Calculated properties

## Mg₅Pt₅Zn₆Al₄ (I4̄)
r²SCAN results
density: 8.86 g/cc
signed distance to the hull of all other phases (positive above): 164 meV per atom
atomization energy per atom: 3.54 eV atom⁻¹
electronic density of states at the Fermi level N(EF): 0.24 per eV per atom

## RbAuO2 (Cmcm)
r²SCAN results
electron effective mass in the lightest direction: 0.62 m_0
electron effective mass in the heaviest direction: 4.06 m_0
m*_DOS,e: 2.82 m_0
energy separation to the next conduction band at the CBM: 0.08 eV
smallest vertical gap to the next band up among states near the conduction band edge: 0.00 eV
minimum eigenvalue of the hole effective-mass tensor: 0.93 m_0

## WO₂Cl₂ (Fmm2)
HSE results
computed Eg (direct): 3.56 eV
experiment: WO2Cl2 (Cc): band gap 2.8 eV (UV-vis diffuse reflectance)

## Pt2ScTe6 (P-3m1), element: Te
r²SCAN results
average Te 3d5/2 screening shift: 0.24 eV

## HfPb₂ (P6₂22)
linear response in PBEsol results
electron-phonon coupling constant λ: 0.47

## ThAl₂Ge₂ (P3̄m1)
anisotropic Eliashberg theory in r²SCAN results
anisotropic Eliashberg Tc (r2SCAN): 1.1 K

## InAlSeS₂ (Cmc2₁)
r²SCAN+rVV10 results
magnetic moment: 0.00 μ_B/atom

## ordered Sr₀.₅Ca₃.₅Pd (P4mm)
r²SCAN, for the best-conducting or the mean polarisation results
energy of the first plasmon for the polarisation of highest conductivity or averaged over polarisations: 7.44 eV

## CaAg₂Cl₄ (Cmmm)
r²SCAN+rVV10 results
maximum n⁷p²/(ρv) for Brillouin scattering: 616.1 10⁻⁹ m² s/kg
pressure derivative of the average refractive index (dn/dP): 22.50 10⁻³ per GPa
maximum stress-optic coefficient: 28.52 per TPa
max. AOFM for longitudinal acoustic waves: 31.1 10⁻¹⁵ s³/kg

## SrBr2 (Pca21)
r²SCAN results
density: 3.99 g/cc
signed distance to the hull of all other phases (positive above): -825 meV per atom
atomization energy per atom: 3.90 eV atom⁻¹
experiment: SrBr2 (P4/n): density 4216 kg/m³ (297 K), cohesive energy 3.83 eV per atom (heats of formation)

## tetragonal TlS (I4/mcm)
r²SCAN+rVV10 results
density: 7.61 g/cc
signed distance to the hull of all other phases (positive above): -1 meV per atom
atomization energy per atom: 3.04 eV atom⁻¹
experiment: density 7.61 g/cm³ (tetragonal)

## chalcopyrite CuAlTe₂
GGA-PBEsol results
lattice thermal conductivity enhancement on complete isotopic purification at 300 K (PBEsol): 2.2 %

## SbF₃ (Ama2)
r²SCAN+rVV10 results
highest Γ-point phonon frequency without LO–TO splitting: 573 cm⁻¹
wavenumber of the most intense Raman band in the 120–400 cm⁻¹ region: 132 cm⁻¹
scattering efficiency S of the strongest band at Raman shifts from 120 to 400 cm⁻¹: 45.8 10⁻⁹ per cm and steradian
total Raman efficiency S_tot in the 120–400 cm⁻¹ window without LO lines: 138.9 10⁻⁹ per cm and steradian
area of the most intense Raman band in the 120–400 cm⁻¹ range as a percentage of the full-spectrum area: 8 %

## Ba3CaIr2O9 (P-3m1)
r²SCAN results
density: 7.73 g/cc
signed distance to the hull of all other phases (positive above): 2 meV per atom
atomization energy per atom: 5.40 eV atom⁻¹
electronic density of states at the Fermi level N(EF): 0.16 per eV per atom

## Be₃SiAs₂Se₂ (P4̄m2)
r²SCAN results
computed Eg (direct): 1.72 eV

## NaCuSe (P4/nmm)
HSE results
computed bandgap: 1.22 eV